Simulation summary

CaMg2(PO4)2 (P-3) / r2SCAN / density: 2.66 g cm⁻³ / signed distance to the hull of all other phases (positive above): 26 meV per atom / E_coh: 5.62 eV atom⁻¹
Ti4Ta4C5N3 (R-3m) / r2SCAN / formation energy from the elements: -1.19 eV atom⁻¹
Hf3Mo (R-3m) / r2SCAN, from the Fermi surface / ⟨ω_p⟩: 5.68 eV
sodium metaborate (P63/m) / r2SCAN / formation energy from the elements: -2.37 eV atom⁻¹; vs experiment: NaBO2 (R-3c): formation enthalpy = -977 kJ/mol (298 K)
MgMnF4 (P2/c) / r2SCAN+U / mean atomic volume: 11.8 Å^3/atom
magnesium boron nitride (P4/mmm) / r2SCAN / mean atomic volume: 10.7 Å^3/atom; vs experiment: Mg3BN3 (P63/mmc): volume = 12.46 Å³/atom (diffraction)
cadmium titanate (R3c) / r2SCAN / net magnetization: 0.00 μB/atom
TiPt2Zn (Fm-3m), (331) surface plane / r2SCAN / surface energy: 1.57 J m-2
Zn3GaO4 (I-42m) / r2SCAN / mean atomic volume: 12.2 Å^3/atom
BaBi3O4TeI (Pmn21), (010) surface plane, same facet, different termination / r2SCAN / surface energy: 0.47 J m-2
La3Au3Bi2Sb2 (I213), temperature: 300 / r2SCAN / lattice contribution to the c-axis thermal conductivity at 300 K from Boltzmann transport theory at the r2SCAN level: 1.42 W/(m K)
2H delafossite copper aluminum oxide, temperature: 300, grain: 20 / r2SCAN+U / phonon thermal conductivity κ_ph in the direction where it is highest, from the Boltzmann equation with r2SCAN+U at 300 K: 79.43 W/(m K) / r2SCAN+U BTE mean phonon thermal conductivity at 300 K neglecting phonon-isotope scattering: 64.21 W/(m K) / 4-phonon to total scattering rate ratio τ_4ph⁻¹/τ_tot⁻¹ for heat-carrying modes (phonon BTE, r2SCAN+U, 300 K): 7.5 % / phonon mean free path at 50% cumulative lattice thermal conductivity at 300 K (BTE, r2SCAN+U): 71.3 nm / BTE-calculated LTC along the a axis at 300 K using r2SCAN+U: 54.93 W/(m K) / lattice contribution to the thermal conductivity along b at 300 K (Peierls–Boltzmann equation, r2SCAN with a Hubbard U correction): 54.93 W/(m K); vs experiment: CuAlO2 (delafossite, R-3m): thermal conductivity = 3.5 W/(m K) (298 K)